Calculated properties

compound	space group	system	lab value	functional	remark	calculated maximum gap around the Fermi energy [eV]	calculated HOMO-LUMO energy gap ΔEHL [eV]
2H-tin disulfide	P-3m1, #164	neutral Sn self-interstitial, 27-atom supercell	undoped SnS2 (hexagonal, P-3m1): band gap = 2.22 eV (300 K)	r2SCAN+D3(BJ)	-	0.481	0.000
GeSi5C6	P3m1	-	-	B3LYP	-	3.315	3.315
B5P3As2	Imm2, #44	S-on-P substitution (site 2 of 2), 1 out of 9	-	LDA	-	0.877	0.000
ordered Hf0.25Zr0.25Ti0.5O2	P2, #3	neutral Cu at an interstitial site, 36-atom supercell	-	r2SCAN	-	1.182	0.000
ordered Ga0.6Al0.4P0.8As0.2	Imm2, #44	neutral Ga vacancy (next to 1 As and 3 P), 30-atom supercell	-	optB88-vdW	doubtful: the moment doesn't fit the electron count, so bands are partly filled on this k-mesh	1.135	0.000
ordered Sn0.1Si0.4Ge0.5	Cm, #8	Bi-on-Si substitution (site 4 of 4), 1 out of 12	-	LDA	-	0.201	0.000
indium gallium aluminum nitride (InGa3Al2N6)	P3m1, #156	-	-	HSE06@PBE	-	2.194	2.194
ordered In0.5Ga0.5S0.75Se0.25	Pm, #6	-	-	PBEsol	-	1.642	1.642
rock-salt cesium chloride	-	-	CsCl (CsCl type, Pm-3m): band gap = 8.3 eV (mostly low-temperature values)	PBEsol0	-	6.923	6.923
rhombohedral AlLaO3	R-3c	neutral La vacancy, 40-atom cell	undoped AlLaO3 (rhombohedral perovskite, R-3c): band gap = 5.5 eV (single crystal, 300 K, VUV optical absorption)	LDA	doubtful: the moment doesn't fit the electron count, so bands are partly filled on this k-mesh	3.758	0.000
ordered Sn0.5Ge0.5O2	P-421m, #113	In-on-Sn substitution, 1 out of 4	-	PBE	-	1.179	0.000
indium gallium aluminum nitride (In2GaAl3N6)	P3m1, #156	Si-on-Al substitution (site 2 of 3), 1 out of 9	-	r2SCAN	-	0.879	0.000
Zn16Ga2Se3S6Te9	Cm	far pair	-	HSE06	-	1.303	1.303
ordered MoS0.5SeTe0.5	P3m1, #156	Sb-on-Te substitution, 1 out of 4	-	optB88-vdW	-	0.252	0.000
GeP	-	Si substituting for Ge (site 3 of 3) in a sheet, 1 in 18	-	HSE06+D3(BJ)	-	2.442	2.442
ordered Cd0.75Zn0.25S	P3m1, #156	ε_biaxial = -2.4%, strain plane (0001) in the ordered-cell basis	-	RPBE	-	1.597	1.597